Simulation summary

[AM05] InPdF6 [P-1] (remark: doubtful: it includes the strain energy of another functional's geometry): formation energy = -1.78 eV per atom
[HSE06] TaFeAs [P-62m] (remark: doubtful: it relaxed to a cell whose proportions differ from the given one's by over 8%): bulk modulus = 155 GPa
[r²SCAN] MoReVNbB4 [Amm2]: volume = 10.1 Å³ per atom
[PET-MAD-S 1.6 (machine-learned potential)] Ni2Y2CGe2 [C2/m], at 8 GPa: volume = 15.1 Å³ per atom
[LDA] arsenic trisulfide [P-1]: calculated smallest direct gap = 1.986 eV [measured: As2S3 (phase not stated): smallest direct gap = 2.8 eV (single crystal, absorption)]
[r2SCAN+rVV10] C10H10Br2N2Pd [C2/m]: volume = 11.7 Å³ per atom
[rev-vdW-DF2] manganese disulfide [Fmm2]: density of states within about 0.2 eV of the Fermi level = 0.546 states/eV per atom, mean Fermi velocity = 2.616 10⁵ m/s, spin polarisation near the Fermi level = 89.10 %, largest spin moment on one atom = 1.158 μB [measured: MnS2 (Pa-3): ordered moment = 5 μB (for Mn, 4.2 K)]
[HSE06] Zn2AuCdY4 [Pmm2]: density of states within about 0.2 eV of the Fermi level = 0.487 states/eV per atom
[GGA-PBEsol] NbTaLa2O8 [P-1]: formation energy = -3.30 eV per atom
[PET-OMAD-S (machine-learned potential)] ZnAu2GeSe4 [Pmn2_1]: lowest optical phonon at the zone centre (negative if imaginary) = 28.32 cm⁻¹
[GW (G₀W₀@PBE)] lonsdaleite (carbon): calculated smallest direct gap = 6.775 eV [measured: C (diamond, Fd-3m): smallest direct gap = 7.12 eV (onset of direct absorption, natural diamond, optical absorption)]
[GGA-PBEsol] anti-Ruddlesden–Popper Bi2Ca4O, +1.2% [001]/[100] shear strain: hole mass (harmonic mean over directions) = 0.179 m_e, energy relative to the unstrained cell = 0.281 meV/atom, shear stress = 0.291 GPa
[r²SCAN] Ga2Ti [Cmmm], uniaxial strain ε = -1.2% along [010]: longest distance from Ti to its first shell of neighbours = 3.033 Å, mean transverse strain = 0.297 %
[HSE06] AuMnSc2C [P4/mmm] (remark: not the ground state; doubtful: it includes the strain energy of another functional's geometry): formation energy = -0.51 eV per atom
[LDA] TlAg2 [Cmcm]: density of states within about 0.2 eV of the Fermi level = 0.275 states/eV per atom
[GGA-PBEsol] Cu3AgTiTe4 [I222], -2.4% biaxial strain in the (001) plane, other dimensions held (remark: doubtful): hole mass (harmonic mean over directions) = 0.786 m_e
[HSE06] chalcopyrite silver indium telluride, at 3 GPa: calculated band gap = 1.14 eV [measured: AgInTe2 (I-42d) at ambient pressure: band gap = 1.03 eV]
[r2SCAN+D3(BJ)] C26H34N4 [P-1], at 1 GPa (remark: doubtful: the cell isn't fully relaxed): volume = 7.4 Å³ per atom [measured: C26H34N4 (P-1) at ambient pressure: volume = 8.30 Å³/atom (173 K, diffraction)]
[r²SCAN] NiNb2Ta3 [Cmmm]: volume = 16.7 Å³ per atom
[GGA-PBEsol] NiPtAg12 [P-1]: lowest optical phonon at the zone centre (negative if imaginary) = 61.58 cm⁻¹
[HSE06] C2H8ZnN2O4Te2 [P21/c], at 8 GPa: calculated band gap = 2.88 eV
[TM] MgNaAsO4 [I-4]: calculated band gap = 3.88 eV
[r2SCAN+D3(BJ)] N2Se3O [Cc] (remark: doubtful): formation energy = 0.38 eV per atom
[EAM (force field)] Pt3Co7Fe2 [Cm], (001) in-plane biaxial strain of -1%: energy relative to the unstrained cell = 2.386 meV/atom, mean in-plane stress, positive in tension = -3.275 GPa